Simulation summary

Task: estimate the DFT-LDA result for CsRbMo3Tc3Sb3Se3 (P21/m).
Answer: formation energy -0.4 eV per atom

Q: What does DFT (r2SCAN) give for α-PtO2 (P-3m1, trigonal)?
A: The shear modulus is 51 GPa and the Young's modulus is 124 GPa.

Task: estimate the r²SCAN+rVV10 result for tetragonal Ba7Hf4O15 (I4/mmm, tetragonal).
Answer: net magnetic moment 0.0 μB per atom

Task: estimate the DFT (r2SCAN) result for tetragonal BaPdBN (P4/nmm, tetragonal).
Answer: surface energy of the lowest termination of the easiest face 0.35 J/m² and work function of the lowest termination of the easiest face 1.72 eV

Task: estimate the DFT (r2SCAN) result for Y4BiSb3 (P63/mmc).
Answer: shear modulus 38 GPa and Young's modulus 96 GPa

Task: estimate the DFT (PBEsol) result for trigonal Hf4N5H2 (P-3m1, trigonal).
Answer: volume 10 Å³ per atom

Q: What does r²SCAN+rVV10 give for the (0001) face of rhombohedral Tl11Nb8Se16 (R3m, rhombohedral)?
A: The surface energy is 0.2 J/m².

Q: What does r²SCAN+rVV10 give for tetragonal KPt3Ga4 (P4/mmm, tetragonal)?
A: The formation energy is -0.5 eV per atom.

Q: What does hybrid DFT (HSE06) give for orthorhombic ordered Cs0.5Na0.5F (Pnma, orthorhombic)?
A: The calculated least direct gap is 7.99 eV.

Task: estimate the DFT (r2SCAN) result for the (103) face of tetragonal SmRu2Si2 (P4/nmm, tetragonal).
Answer: surface energy 1.5 J/m²

Task: estimate the DFT (r2SCAN) result for monoclinic ordered SiSe0.5S1.5 (C2, monoclinic).
Answer: formation energy -0.7 eV per atom

Q: What does DFT (r2SCAN) give for tetragonal NaY3N3 (P4/mmm, tetragonal)?
A: The volume is 17 Å³ per atom.

Q: What does r²SCAN+rVV10 give for tetragonal TiSnO3?
A: The net magnetic moment is 0.0 μB per atom.

Task: estimate the r²SCAN+rVV10 result for triclinic Sc9Bi5O5 (P-1, triclinic).
Answer: shear modulus 43 GPa and Young's modulus 111 GPa

Q: What does the study of doping limits (r²SCAN, against HSE06's band edges) give for orthorhombic SrLu2O4 (Cmcm, orthorhombic)?
A: The n-type doping limit below the conduction-band bottom is -0.27 eV and the p-type doping limit above the valence-band top is 0.85 eV.

Q: What does r²SCAN+rVV10 give for monoclinic CuAlF6 (P2_1/c, monoclinic)?
A: The largest atomic moment is 1.18 μB, the magnetisation is 0.00 T and the lead of parallel spins over the best other order is -88 meV per magnetic atom.

Task: estimate the DFT (r2SCAN) result for trigonal NaMg3Pt2Ga2 (P3m1, trigonal).
Answer: shear modulus 32 GPa and Young's modulus 84 GPa

Q: What does hybrid DFT (HSE06) give for trigonal CaMg2N2 (P-3m1, trigonal)?
A: The calculated least direct gap is 3.30 eV.
When it is measured, the band gap is 3.25 eV (powder, optical reflectance).

Task: estimate the DFT (r2SCAN) result for orthorhombic CaUO4 (Cmmm, orthorhombic).
Answer: formation energy -3.4 eV per atom
Measurements on CaUO4 (R-3m) find a formation enthalpy of -2002.3 kJ/mol (298.15 K, solution calorimetry).

Q: What does BEEF-vdW give for ε1-Cu3Ge (compare: elements)?
A: The formation energy in BEEF-vdW is 0.014 eV per atom and the spread of the formation energy over BEEF-vdW's ensemble is 0.088 eV per atom.

Task: estimate the DFT (r2SCAN) result for the (010) face of orthorhombic ordered PdGe0.5Si0.5 (Pmc2_1, orthorhombic).
Answer: surface energy 1.2 J/m²

Task: estimate the DFT (r2SCAN) result for monoclinic SrNi2In2 (C2/m, monoclinic).
Answer: calculated band gap 0.0 eV

Task: estimate the hybrid DFT (HSE06) result for trigonal Ba3Pb2TiO9 (P-3m1, trigonal).
Answer: net magnetic moment 0.0 μB per atom

Task: estimate the DFT (r2SCAN) result for tetragonal Mg3Ru2 (P4/mbm, tetragonal).
Answer: density 5.31 g/cm³, energy above competing phases 269 meV/atom, cohesive energy 3.41 eV/atom and states at Fermi level 0.27 per eV per atom

Task: estimate the DFT (r2SCAN) result for monoclinic Rb3Sr2NbO6 (C2/m, monoclinic).
Answer: electronic permittivity by r2SCAN 3.51

Task: estimate the DFT (r2SCAN) result for tetragonal WAlB (I4_1/amd, tetragonal).
Answer: calculated band gap 0.0 eV

Q: What does r²SCAN+U give for NiPa2O6 (P321)?
A: The shear modulus is 51 GPa and the Young's modulus is 135 GPa.

Q: What does DFT (r2SCAN) give for rhombohedral Zr3TlB5 (R-3m, rhombohedral)?
A: The volume is 13 Å³ per atom.

Q: What does hybrid DFT (HSE06) give for tetragonal Ag2ZrCl6 (P4_2/mnm, tetragonal)?
A: The calculated band gap is 3.2 eV.

Q: What does hybrid DFT (HSE06) give for orthorhombic AlP (Pbca, orthorhombic)?
A: The calculated band gap is 2.7 eV.
As measured, AlP (phase not stated) has a band gap of 2.5 eV (rounded value).

Task: estimate the the study of adsorption in BEEF-vdW (on RPBE's structures) result for the (0001) face of trigonal BiPtTe (P3m1, trigonal).
Answer: spread of the adsorption energy of H over BEEF-vdW's ensemble 0.13 eV, spread of the adsorption energy of CO over BEEF-vdW's ensemble 0.08 eV and spread of the adsorption energy of H less that of CO over BEEF-vdW's ensemble 0.14 eV

Q: What does DFT (r2SCAN) give for KMn7Pt24 (Pm-3m)?
A: The largest atomic moment is 4.08 μB, the magnetisation is 0.77 T, the size of the spin polarisation at Fermi level is 15 % and the lead of parallel spins over the best other order is 6 meV per magnetic atom.